BaCdPF (P4/nmm): theory against experiment

### Lattice constant c
| source | value | notes |
|---|---|---|
| experiment | 9.493 Å | powder |
| LDA | 9.213 Å | calculated |
| r²SCAN | 9.527 Å | calculated |
| GGA-PBEsol | 9.402 Å | calculated |

### Lattice constant a
| source | value | notes |
|---|---|---|
| experiment | 4.33 Å | powder |
| GGA-PBEsol | 4.298 Å | calculated |
| LDA | 4.253 Å | calculated |
| r²SCAN | 4.347 Å | calculated |